DFT results

## monoclinic CoGeAs (space group No. 14)
r2SCAN meta-GGA results
net magnetic moment μ: 0.00 Bohr magnetons per atom

## monoclinic C₅H₈O₅ (space group No. 5)
HSE06 hybrid DFT results
theoretical energy gap: 6.36 eV

## rhombohedral Nb₃AsP₆O₂₄ (space group No. 146)
r2SCAN meta-GGA results
P–O nearest-neighbor distance: 1.48 Å
Nb–O nearest-neighbor distance: 1.93 Å
As–O nearest-neighbor distance: 2.02 Å

## orthorhombic Y₅ZrRu₆ (space group No. 71)
r2SCAN meta-GGA results
Zr–Ru nearest-neighbor distance: 2.82 Å
Y–Ru nearest-neighbor distance: 2.87 Å

## NiPd2Ag (space group P4/mmm)
r2SCAN meta-GGA results
L* (CIELAB colour): 85
a*: -1
CIELAB yellow-blue coordinate b*: 5
CIELAB chroma C*: 5

## hexagonal LaPt₄Ga (space group No. 187)
r2SCAN meta-GGA results
bulk elastic modulus: 173 GPa

## orthorhombic Ca₆MgGa₂ (space group No. 71)
r2SCAN meta-GGA results
net magnetic moment μ: 0.11 Bohr magnetons per atom

## MgHfAuZn (space group F-43m)
r2SCAN meta-GGA results
Im ε_inter at ħω = 3 eV: 11
Im ε_inter at ħω = 5 eV: 6.6

## LaPrCu2O2S2 (space group P4mm)
r2SCAN meta-GGA results
atomic volume: 16.8 Å^3/atom

## rhombohedral AgBi₂SbS₆ (space group No. 146)
r2SCAN+rVV10 results
mean atoms-in-molecules (AIM) basin volume for Ag: 21.8 Å³
mean atoms-in-molecules (AIM) basin volume for Bi: 23.2 Å³
mean atoms-in-molecules (AIM) basin volume for Sb: 15.4 Å³
mean atoms-in-molecules (AIM) basin volume for S: 26.4 Å³

## monoclinic BaCuSi₂P₃ (space group No. 11)
r2SCAN meta-GGA results
stiffness coefficient c11: 65.3 GPa
stiffness coefficient c12: 16.0 GPa
stiffness coefficient c13: 31.4 GPa
stiffness coefficient c22: 137 GPa
stiffness coefficient c23: 20.6 GPa
stiffness coefficient c33: 54.0 GPa

## monoclinic La₂Ni₃Zn₂ (space group No. 12)
r2SCAN meta-GGA results
mean atoms-in-molecules (AIM) basin volume for La: 22.0 Å³
mean atoms-in-molecules (AIM) basin volume for Ni: 17.0 Å³
mean atoms-in-molecules (AIM) basin volume for Zn: 16.3 Å³

## triclinic C₄S₃Cl₄ (space group No. 2)
r2SCAN+rVV10 results
atomic volume: 20.4 Å^3/atom
observed: volume 21.18 Å³/atom (180 K, diffraction)

## orthorhombic Y₂TiSnO₇ (space group No. 74)
r2SCAN meta-GGA results
band-gap shift per unit pressure: 5.3 meV/GPa
theoretical dE_g/d ln V: -1.03 eV
bulk modulus: 193 GPa

## monoclinic FeP₃O₁₁ (space group No. 15)
HSE06 hybrid DFT results
largest absolute integrated magnetization in any Fe atomic sphere: 4.14 μ_B

## orthorhombic CoTiTe₂ (space group No. 64)
r2SCAN+rVV10 results
Co–Te nearest-neighbor distance: 2.50 Å
Co–Ti nearest-neighbor distance: 2.55 Å

## tetragonal Ca₂IrGa₁₂ (space group No. 123), iridium-193 Mössbauer spectra
r2SCAN meta-GGA results
chemical isomer shift of Ir relative to iridium metal: 0.28 mm/s

## trigonal ScZr₂Ru₃ (space group No. 164)
r2SCAN meta-GGA results
atomic volume: 17.0 Å^3/atom

## TiCoPdZn (space group P4mm)
r2SCAN meta-GGA results
Im ε_inter at ħω = 0.5 eV: 44
Im ε_inter at ħω = 0.75 eV: 22
Im ε_inter at ħω = 1 eV: 22
Im ε_inter at ħω = 1.25 eV: 17
Im ε_inter at ħω = 1.5 eV: 21
Im ε_inter at ħω = 2 eV: 25

## Li8CeSe6 (space group R-3)
r2SCAN meta-GGA results
m_e* (DOS): 39 m_0
N_C (300 K): 6.2e+21 cm^-3
energy separation between the two lowest conduction bands: 0.14 eV
m_h: 2.6 m_0
hole density-of-states effective mass: 5.5 m_0
effective valence band density of states (300 K): 3.3e+20 cm^-3

## cubic ScNi₄Pt (space group No. 216)
r2SCAN meta-GGA results
ε′(633 nm): -8.1
ε″(633 nm): 22

## rhombohedral Mg₃AuZn₈ (space group No. 160)
r2SCAN meta-GGA results
bulk elastic modulus: 85 GPa

## orthorhombic Hf₃TiIn₄ (space group No. 53)
r2SCAN meta-GGA results
density of states at the Fermi level with spin-orbit coupling: 0.70 per eV per atom

## Ba2YCr3O7 (space group Pmmm)
r2SCAN+U shifted to the HSE06 gap results
n (E ∥ a, λ = 589 nm): 2.51
real part of the refractive index for E ∥ b at 589 nm: 2.42
c-axis refractive index at 589 nm: 3.39